First-principles data

## TiZr₂Mo₂N₅ in #166
PBEsol results
ρ: 7.822 g/cm^3
mean nearest-neighbour (NN) spacing: 2.170 Å
unit-cell edge length a: 3.099 Å
unit-cell edge length c: 37.70 Å
avg. NN distance at the Mo site (6 neighbors): 2.174 Å

## NiCoF₄ in #14, -1.5% [010] uniaxial strain
SevenNet-l3i5 (machine-learned potential) results
mean atomic volume: 11.8 Å³/atom

## Co₆WTa in #187
PBE results
average DOS within approximately ±0.2 eV of the Fermi level: 0.947 states/eV per atom

## ReMoTa₂S₈ in #8, +1.2% (100) biaxial strain
PBE+D3(BJ) results
remark: doubtful
average DOS within approximately ±0.4 eV of the Fermi level: 0.242 states/eV per atom

## Ni₃Co₃Cu₂ in #99
MACE-MPA-0 (machine-learned potential) results
bulk elastic modulus: 182 GPa

## Ga2AlAs3 in C222
PBE results
me*: 0.04 m₀

## ordered Si₀.₂₅Ge₀.₇₅O₂ in #71
PBEsol+D3 results
calculated band gap Eg: 1.91 eV

## Si4C3Ge in Amm2, +2% uniaxial strain along [001]
PET-OMat-S (machine-learned potential) results
mean atomic volume: 13.0 Å³/atom

## ordered Cd₀.₇₅Zn₀.₂₅S₀.₇₅Se₀.₂₅ in #156
PBEsol results
orientationally averaged effective hole mass (harmonic average): 0.314 m₀

## BiSb₃S₆, nanosheet
HSE06@PBE results
remark: doubtful
IP: 6.38 eV

## MoZrCN in #156, shear strain of +1.5% between the [0001] and [112̄0] directions
PBEsol results
average DOS within approximately ±0.2 eV of the Fermi level: 0.686 states/eV per atom
⟨vF⟩: 3.266 10⁵ m/s
strain energy: 1.370 meV/atom
shear stress τ: 2.541 GPa

## CuRh in #194
PET-OMat-S (machine-learned potential) results
mean atomic volume: 13.2 Å³/atom

## tantalum(IV) sulfide (TaS₂), nanosheet
PBE results
WF: 5.09 eV

## V₅HfCN₅ in #156, -3.6% (0001) biaxial strain
GFN1-xTB (tight binding) results
remark: doubtful: it relaxed to a cell whose proportions differ from the given one's by over 8%
strain energy: 23.56 meV/atom
mean in-plane normal stress in the tension-positive convention: -14.07 GPa

## ZrFeLi₂F₈ in #82
r2SCAN results
calculated lowest unoccupied minus highest occupied band energy on the Brillouin-zone sampling grid (can exceed the band gap, 0 if smaller than 0.1 eV): 1.14 eV

## Pb₅Ge₇ in #143
PET-OMAD-S (machine-learned potential) results
isotropic shear modulus μ (Hill approximation): 16.79 GPa
VRH Young's modulus: 44.53 GPa
second-order elastic constant C11: 63.35 GPa
second-order elastic constant C12: 33.01 GPa
second-order elastic constant C13: 28.25 GPa
second-order elastic constant C33: 78.70 GPa

## Heusler TiCo2Sn in Fm-3m, at 1.5 GPa
PBEsol results
net magnetic moment μ: 0.50 Bohr magnetons per atom
experiment: TiCo2Sn (Fm-3m) at ambient pressure: saturation moment per atom 0.49 μB

## cubic perovskite PTO, at 7.5 GPa
CHGNet 0.3.0 (machine-learned potential) results
remark: without LO-TO splitting
maximum zone-center phonon frequency (no LO-TO splitting): 479 cm-1
experiment: PbTiO3 (tetragonal perovskite, P4mm) at ambient pressure: highest zone-centre phonon 626.8 cm⁻¹ (ceramic, 300 K, unpolarised Raman)

## Ga2NAs in Pmn21
r2SCAN results
formation energy per atom: -0.33 eV atom⁻¹

## LaNbO4 in I41/a, +0.5% biaxial strain in the (001) plane
r2SCAN results
mean atomic volume: 14.2 Å³/atom
experiment: unstrained LaNbO4 (C2/c): volume 13.85 Å³/atom (diffraction)

## SnPbO₂ in #99, +1.2% (001) biaxial strain
rev-vdW-DF2 results
mean atomic volume: 19.2 Å³/atom

## Sn₂ZrBa₃O₉ in #123
r2SCAN results
me*: 0.28 m₀

## AgNi₂MgGe₂ in #31
PBE results
longest Ag bond length in the first coordination shell: 3.526 Å

## ordered CdS₀.₅Se₀.₅ in #6, -0.5% [100] uniaxial strain
PBE results
orientationally averaged effective hole mass (harmonic average): 0.271 m₀